Calculated properties

Calculations on LuOF in R-3m with PET-OMat-S (machine-learned potential) yield an average volume per atom of 12 Å^3/atom. With PET-OMAD-S (machine-learned potential), we obtain for NiCu₄ in C2/m (-1.5% biaxial strain in the (001) plane) an average volume per atom of 11 Å^3/atom. Calculations on ZnSbAsO in P4/nmm (at 3 GPa) with r²SCAN yield an average volume per atom of 16 Å^3/atom. Calculations on TaW₂MoSe₈ in Pmm2 (+1% biaxial strain in the (010) plane) with GFN1-xTB (tight binding) yield an average volume per atom of 19 Å^3/atom. Experimentally, CuP2BiSe6 (P-31c) has a volume of 24.57 Å³/atom (293 K, diffraction). Calculations on CuP2BiSe6 in P-31c with PBE+D3(BJ) yield an average volume per atom of 24 Å^3/atom. Calculations on TaMo2WAs6 in Cm with GGA-PBEsol yield an average volume per atom of 17 Å^3/atom. Calculations on NaBiSe₂ in Imma with GGA-PBE yield an average volume per atom of 27 Å^3/atom. With GFN1-xTB (tight binding), we obtain for Ge₆O in P-31m (at 5 GPa) (remark: doubtful: this method may have relaxed the cell to another structure than the given one) an average volume per atom of 18 Å^3/atom. Calculations on GaLu₃O₆ in R3 with MACE-MPA-0 (machine-learned potential) yield an average volume per atom of 13 Å^3/atom. Calculations on Cd₃HgTe₄ in Pm (+3% uniaxial strain along [010]) with SevenNet-0 (machine-learned potential) yield an average volume per atom of 37 Å^3/atom. Experimentally, Te (P3121) has a volume of 33.99 Å³/atom (diffraction). With GGA-PBEsol, we obtain for trigonal Te an average volume per atom of 32 Å^3/atom. Experiment gives VC (Fm-3m) a volume of 9.14 Å³/atom (diffraction). With LDA, we obtain for B1 VC an average volume per atom of 9 Å^3/atom.